Simulation summary

formula & space group & system & functional & remark & result & experiment \\
\hline
PtSSe & - & 2D sheet & HSE03 & doubtful & electron affinity (EA) 4.00 eV & - \\
trigonal SnSi$_4$C$_5$ & P3m1 & - & GGA-PBEsol & without LO-TO splitting & ω$_{max}$(Γ) 915 cm-1 & - \\
hexagonal SiGe & P$\bar{6}$m2 & -0.5% isotropic strain within the (10$\bar{1}$0) plane & GGA-PBEsol & - & atomic volume 21.3 Å3/atom & - \\
hexagonal antimony & P6$_3$/mmc & - & GGA-PBEsol & - & atomic volume 26.3 Å3/atom & volume 25.11 Å³/atom (diffraction) \\
hexagonal VNbTe$_4$ & P$\bar{6}$m2 & - & DFT-LDA & - & net magnetic moment μ 0.13 μB per atom & - \\
orthorhombic HfTiNbN$_3$ & Imm2 & - & SCAN & doubtful: it includes the strain energy of another functional's geometry & formation energy per atom -1.64 eV per atom & - \\
tetragonal NiCuAl$_2$ & P4/mmm & +3.6% isotropic strain within the (001) plane & GGA-PBEsol & - & lowest optical-branch frequency at the BZ center (negative for an imaginary mode) 147.2 cm-1 & - \\
rhombohedral Li$_2$Ag$_3$FeF$_8$ & R$\bar{3}$m & - & PBE+U & - & theoretical lowest unoccupied minus highest occupied band energy on the Brillouin-zone sampling grid (can exceed the band gap, 0 if smaller than 0.1 eV) 1.82 eV & - \\
Ru4Rh2CoIrAl8 & Cmmm & - & SevenNet-l3i5 (machine-learned potential) & without LO-TO splitting & ω$_{max}$(Γ) 414 cm-1 & - \\
W2S3Se & P3m1 & - & PET-MAD-S 1.6 (machine-learned potential) & doubtful: it includes the strain energy of another functional's geometry & formation energy per atom -0.58 eV per atom & - \\
zinc tungstate & - & 2D sheet, strained +2% along both in-plane axes & HSE & - & theoretical bandgap 4.92 eV & - \\
orthorhombic PdNi$_2$ & Immm & - & GGA-PBE & - & distance from Pd to its farthest first-shell neighbor 2.652 Å & - \\